Simulation summary

[rev-vdW-DF2] V8O in P4_2/mnm, no. 136 (remark: not checked against measurements; open d shells are described poorly without a U): energy of formation = -0.52 eV/atom
[r2SCAN+rVV10//rev-vdW-DF2] TiP-type hafnium phosphide (remark: not checked against measurements): energy of formation (from solid Hf and black phosphorus) = -1.46 eV/atom
[RPBE//rev-vdW-DF2] MoO2I2 in C2/c (remark: not checked against measurements; has imaginary modes): energy of formation (from solid Mo and O₂ gas and I₂ gas) = -1.05 eV/atom
[RPBE on r2SCAN geometries] tantalum hemicarbide in P-3m1, no. 164: energy of formation (against diamond) = -0.66 eV/atom
[r2SCAN+rVV10//rev-vdW-DF2] Pd7P3 in R-3, no. 148 (remark: not checked against measurements; counts from a falsely ferromagnetic state of an element): energy of formation (from solid Pd and black phosphorus) = -0.51 eV/atom
[RPBE//rev-vdW-DF2] karelianite (vanadium sesquioxide) (remark: not checked against measurements; open d shells are described poorly without a U): energy of formation = -2.08 eV/atom; vs expt.: formation enthalpy = -1228 kJ/mol (298 K)
[r2SCAN+rVV10//rev-vdW-DF2] Ta4N5 in I4/m, no. 87 (remark: not checked against measurements): energy of formation = -1.33 eV/atom
[rev-vdW-DF2] Zr3P in P4_2/n, no. 86 (remark: not checked against measurements): energy of formation (from solid Zr and black phosphorus) = -0.91 eV/atom
[r2SCAN+rVV10//rev-vdW-DF2] tantalum phosphide in I4_1md, no. 109 (remark: not checked against measurements): energy of formation (from solid Ta and black phosphorus) = -1.05 eV/atom
[rev-vdW-DF2] γ-titanium monohydride in P4_2/mmc, no. 131 (remark: not checked against measurements): energy of formation = -0.39 eV/atom
[RPBE//rev-vdW-DF2] Co2Al9 in P2_1/c, no. 14: energy of formation = -0.31 eV/atom; vs expt.: formation enthalpy = -330 kJ/mol
[rev-vdW-DF2] WCl4 in C2/m (remark: not checked against measurements; has imaginary modes): energy of formation = -1.02 eV/atom; vs expt.: formation enthalpy = -443.08 kJ/mol (298 K)
[rev-vdW-DF2] fcc vanadium dihydride (remark: not checked against measurements): energy of formation = -0.22 eV/atom
[RPBE//rev-vdW-DF2] CrB-type vanadium monoboride in Cmcm, no. 63 (remark: not checked against measurements): energy of formation = -0.84 eV/atom; vs expt.: formation enthalpy = -138.49 kJ/mol (298 K)
[rev-vdW-DF2] FeSi-type PdAl (remark: counts from a falsely ferromagnetic state of an element): energy of formation = -0.91 eV/atom; vs expt.: PdAl (phase not stated): formation enthalpy = -39 kcal/mol (298 K)
[RPBE//rev-vdW-DF2] rocksalt vanadium nitride (remark: not checked against measurements; has imaginary modes): energy of formation = -0.79 eV/atom; vs expt.: formation enthalpy = -217.9 kJ/mol (298 K, Kubaschewski thermochemical tables)
[optB88-vdW//rev-vdW-DF2] Nb2C in Pnma (remark: not checked against measurements): energy of formation = -0.53 eV/atom; vs expt.: Nb2C (phase not stated): formation enthalpy = -190 kJ/mol (298 K)
[rev-vdW-DF2] Cu4Al in P2_13, no. 198: energy of formation = -0.12 eV/atom
[rev-vdW-DF2] MoAl12 in Im-3: energy of formation = -0.12 eV/atom
[r2SCAN+rVV10//rev-vdW-DF2] CdCl2-type NiCl2 in R-3m (remark: not checked against measurements; open d shells are described poorly without a U): energy of formation = -1.15 eV/atom; vs expt.: formation enthalpy = -305.3 kJ/mol (298 K)
[rev-vdW-DF2] tungsten hexachloride in R-3, no. 148 (remark: not checked against measurements; has imaginary modes): energy of formation = -1.04 eV/atom; vs expt.: formation enthalpy = -602.5 kJ/mol (298 K)
[r2SCAN+rVV10//rev-vdW-DF2] Ta5B6 in Cmmm, no. 65 (remark: not checked against measurements): energy of formation = -0.86 eV/atom
[r2SCAN meta-GGA] RuTi in Pm-3m, no. 221: energy of formation = -0.85 eV/atom; vs expt.: formation enthalpy = -154 kJ/mol (calorimetry)
[r2SCAN+rVV10//rev-vdW-DF2] CuI in P63mc (remark: not checked against measurements): energy of formation (from solid Cu and I₂ gas) = -0.38 eV/atom
[rev-vdW-DF2] anti-ReO3 copper nitride (remark: not checked against measurements): energy of formation = 0.26 eV/atom; vs expt.: formation enthalpy = 17.78 kcal/mol (298 K)
[optB88-vdW//rev-vdW-DF2] α-molybdenum disilicide: energy of formation = -0.33 eV/atom; vs expt.: formation enthalpy = -132 kJ/mol, or -0.456 eV/atom
[RPBE//rev-vdW-DF2] Nb5P3 in Pnma, no. 62 (remark: not checked against measurements): energy of formation (from solid Nb and black phosphorus) = -0.90 eV/atom
[optB88-vdW//rev-vdW-DF2] C14 ZrAl2 in P63/mmc: energy of formation = -0.54 eV/atom; vs expt.: formation enthalpy = -147 kJ/mol (298.15 K, value recommended from a review of earlier thermodynamic measurements)
[RPBE//rev-vdW-DF2] tetragonal tungsten disilicide: energy of formation = -0.31 eV/atom; vs expt.: formation enthalpy = -22.4 kcal/mol (298 K)
[RPBE//rev-vdW-DF2] Ta3P in P4_2/nbc, no. 133 (remark: not checked against measurements): energy of formation (from solid Ta and black phosphorus) = -0.60 eV/atom
[RPBE//rev-vdW-DF2] Rh5Si3 in Pbam: energy of formation = -0.73 eV/atom
[r2SCAN meta-GGA] Ta4N3 in I4/mmm, no. 139, an ordered alloy: energy of formation = -1.06 eV/atom